First-principles data

MoW₂VSe₈ (P6̄m2, hexagonal) by PBE+D3(BJ) → ΔEf -0.62 eV atom⁻¹
Li4RuCo3O8 (R-3m) by r²SCAN (remark: doubtful: it includes the strain energy of another functional's geometry) → ΔEf -1.64 eV atom⁻¹
AgAsS₂ (R3̄m, rhombohedral) by MACE-MPA-0 (machine-learned potential) → elastic constant C44 15.06 GPa, Poisson's ratio (Hill) 0.359, polycrystalline longitudinal sound velocity 4.303 km/s, speed of sound (shear waves, polycrystal) 2.020 km/s, Debye characteristic temperature from elastic data 252.2 K
V₂In₂O₃S₃ (C2, monoclinic), collinear AFM, moments changing sign from one (010) plane to the next by GGA-PBE → density ρ 4.647 g/cm^3, average nearest-neighbor distance 2.139 angstrom
Pb₃SeO₆ (Cmcm, orthorhombic), pressurized to 1.5 GPa by HSE06@PBE → calculated direct band gap 3.088 eV
Sn₃SrBa₂O₉ (Cmmm, orthorhombic) by RPBE (remark: doubtful: it includes the strain energy of another functional's geometry) → ΔEf -1.97 eV atom⁻¹
MgCo6Sn6 (P6/mmm) by MACE-MPA-0 (machine-learned potential) → average volume per atom 16.2 Å3/atom
NiPtGeSi (Pm, monoclinic), pressurized to 5 GPa by SCAN → DOS within ~0.2 eV of EF 0.308 states/eV per atom
Mo₂WTa₂ (Fmmm, orthorhombic), under uniaxial strain of -0.8% in the [001] direction by GGA-PBEsol → unit-cell edge length a 3.191 angstrom, unit-cell parameter b 4.573 angstrom, c-axis lattice parameter 22.19 angstrom, density ρ 15.14 g/cm^3, average nearest-neighbor distance 2.712 angstrom, shortest bond length from Mo to its first coordination sphere 2.656 angstrom
ZnHg₄Te₅ (I4̄m2, tetragonal), (110) in-plane biaxial strain of +1.5% by GGA-PBE → average volume per atom 35.8 Å3/atom
Tl₃SbS₃ (R3m, rhombohedral) by GGA-PBEsol → average volume per atom 26.7 Å3/atom
WNbTe₄ (P6̄m2, hexagonal), (0001) in-plane biaxial strain of -2% by rev-vdW-DF2 → out-of-plane strain normal to (0001) 1.437 %
zinc telluride (P6₃mc, hexagonal) by r²SCAN → average volume per atom 28.6 Å3/atom; vs measured: ZnTe (F-43m): volume 28.22 Å³/atom (diffraction)
Sn₂GeSi₃N₈ (Pm, monoclinic) by PET-OMat-S (machine-learned potential) → Debye characteristic temperature from elastic data 515.1 K
tungsten(IV) telluride, 2D form, uniaxial strain εxx = -3%, x ∥ shortest lattice vector by HSE06@PBE (remark: doubtful: the step to a band edge, which was taken from another method's bands, may not hold here) → E_vac − E_VBM 4.79 eV
PtZnO₃ (Cmcm, orthorhombic), pressurized to 2 GPa by r²SCAN → unit-cell edge length a 3.043 angstrom, unit-cell parameter b 9.499 angstrom, c-axis lattice parameter 7.060 angstrom, density ρ 10.04 g/cm^3, average nearest-neighbor distance 2.019 angstrom, shortest bond length from Zn to its first coordination sphere 2.031 angstrom
Li2TaNbO6 (R-3) by SevenNet-l3i5 (machine-learned potential) → bulk modulus 138 GPa
LaPt2GeSi (Pmm2), +4.5% biaxial strain in the (100) plane by GGA-PBEsol → maximum distance from Si to its first-shell neighbors 2.586 angstrom, out-of-plane strain normal to (100) -4.345 %
ZrHfPb₂O₆ (I4mm, tetragonal) by HSE → calculated band gap Eg 3.24 eV
FeMn7C2 (P4/mmm) by DFT-LDA (remark: doubtful) → average volume per atom 9.8 Å3/atom
CuCo (P6̄m2, hexagonal), (101̄0) in-plane biaxial strain of +1.6% by vdW-DF → magnetization M 0.79 Bohr magnetons per atom
MoNbS₂Se₂ (P3m1, trigonal), (0001) in-plane biaxial strain of +0.8% by GGA-PBEsol → DOS within ~0.2 eV of EF 0.477 states/eV per atom
SiGe (Pmma, orthorhombic), (001) in-plane biaxial strain of -0.5% by GGA-PBE → unit-cell edge length a 3.937 angstrom, unit-cell parameter b 3.942 angstrom, c-axis lattice parameter 5.617 angstrom, density ρ 3.837 g/cm^3, average nearest-neighbor distance 2.399 angstrom, shortest bond length from Si to its first coordination sphere 2.380 angstrom
InAlN2 (P3m1), -0.5% biaxial strain in the (0001) plane by HSE06@PBE → calculated direct band gap 2.040 eV; vs measured: Al0.5In0.5N (alloy, wurtzite, P63mc): optical gap 2.56 eV (film, sputtered on sapphire, degenerate n-type 10^20-10^21 cm-3, Burstein-Moss shifted)